Computed values

At the r2SCAN+SOC level, InPtRhSc (space group I-4m2, No. 119) shows a volume of 17 Å³/atom.
According to r²SCAN, InAl2BN4 (space group P-42m) has a volume of 10 Å³/atom.
According to r2SCAN+D3(BJ), Sb2Te3 (antimony telluride) (space group C2/m, No. 12) has a volume of 33 Å³/atom. When Sb2Te3 (R-3m) is measured, the volume is 31.97 Å³/atom (302 K, diffraction).
At the HSE06 level, Nb2Pt (space group I4/mcm) shows a volume of 18 Å³/atom.